DFT results

Al5P3As2 (R3m) | PBE0 | calculated width of the largest electronic gap close to EF 2.725 eV | calculated occupied-unoccupied gap 2.725 eV
LaTaO4 (C2/c) | PBE0@PBE | calculated E_gap 6.63 eV
2H-WSSe, substitutional niobium impurity at the tungsten site (Nb_W), substitution level 1/8 | PBE+D3(BJ) | cell parameter a 3.241 Å | c 12.30 Å | mean dopant–neighbour distance over the 6 closest atoms 2.499 Å | change in average atomic volume 0.469 %
Ba2BiTaO6 (R-3), neutral Ba vacancy, 40-atom cell | PBE | average outward displacement of the defect's nearest neighbors 0.373 Å | maximum host-atom displacement Δr_max 0.386 Å
Hf2Nb3WN6 (P3m1), neutral tungsten on the hafnium site (W_Hf) (site 1 of 2), pure-element reservoirs, 48-atom supercell | PET-OMat-S (machine-learned potential) | E_f 3.07 eV
MoSeTe (P-3m1), isolated sheet, thickness 1 layer | PET-OMat-S+D3(BJ) (machine-learned potential) | cleaving energy 0.56 J m⁻²
NiAs-type NiBi(10-10) surface (P63/mmc), 10.9 Å thick film | PBE | density of electronic states g(E) within roughly 0.2 eV on either side of the Fermi level 0.736 states/eV per atom
SnGeSTe (R3m) | PBEsol | cell parameter a 4.112 Å | c 20.53 Å | calculated density 5.817 g cm⁻³ | average nearest-neighbour interatomic distance 2.791 Å | minimum nearest-neighbour distance 2.746 Å
HgZn3S4(010) surface (Cm), 3.9 Å thick film | PBEsol | average nearest-neighbour interatomic distance 2.268 Å | extent of the slab's atomic coordinates along the surface normal 2.702 Å | minimum nearest-neighbour distance 2.238 Å
InAlNSb(11-20) surface (R3m), 3.8 Å thick film | LDA | calculated E_gap 1.60 eV
L10 AuAg(101) surface (P4/mmm), 9.6 Å thick film | EAM (force field) | surface energy γ 0.95 J m⁻²
CeZrO2S2 (R3m), isolated sheet, thickness 1 layer | LDA (remark: doubtful) | ionization potential (IP) 7.48 eV
GaN, neutral vacant nitrogen site (Va_N), 36-atom supercell | PBE (remark: doubtful) | total spin magnetic moment of the cell 0.480 μ_B | largest on-site spin moment 0.040 μ_B
PbSnBr6 (R3), sheet, 2 layers | PBE+D3(BJ) (remark: doubtful) | electron affinity (EA) 5.30 eV
Sc2GaAlN4(110) surface (P4/mmm), 10.8 Å thick film | PBEsol | electron affinity (EA) 3.38 eV
zinc-blende ZnSe (F-43m), (110) surface, 15.9 Å film | HSE06@PBE | calculated minimum direct band gap 2.645 eV [lab value: bulk ZnSe (cubic, F-43m): band gap = 2.8 eV]
SnPbZrTiO6 (Pmm2) | HSE06 | calculated E_gap 2.48 eV
In4GaPAs4 (Imm2) | SevenNet-0 (machine-learned potential) | GH 20.30 GPa | Young's modulus E in the Hill approximation 53.22 GPa | νH 0.310 | Vickers hardness HV from an empirical formula 3.066 GPa | aggregate compressional wave velocity VP 3.782 km s⁻¹ | transverse elastic wave velocity in the polycrystal 1.983 km s⁻¹
CuAu-ordered InGaSb2, neutral lithium at an interstitial site (Li_i), 32-atom supercell | LDA | calculated occupied-unoccupied gap 0.000 eV
AgCu2AuSn2 (I4mm), (100) surface, 4.1 Å film | PBEsol | average nearest-neighbour interatomic distance 2.566 Å | extent of the slab's atomic coordinates along the surface normal 3.960 Å | minimum nearest-neighbour distance 2.486 Å
LiHg3 (P63/mmc), under +1.2% of biaxial strain in the (0001) plane | r2SCAN | density of electronic states g(E) within roughly 0.4 eV on either side of the Fermi level 0.270 states/eV per atom
BaSrHf2O6 (Imm2) | MACE-MPA-0 (machine-learned potential) | ω_max(Γ) of the simulation cell 768.2 cm^-1
ilmenite-type ZnSnO3 (R-3) | PBE | cell parameter a 5.375 Å | c 14.29 Å | calculated density 6.469 g cm⁻³ | average nearest-neighbour interatomic distance 2.055 Å | minimum nearest-neighbour distance 2.052 Å [lab value: a = 5.284, c = 14.091 Å (powder, X-ray diffraction)]
Ge2SSe (P21/m) | PBEsol | calculated E_gap 0.86 eV [lab value: Ge2SSe (alloy, Pnma): band gap = 1.28 eV (optical absorption)]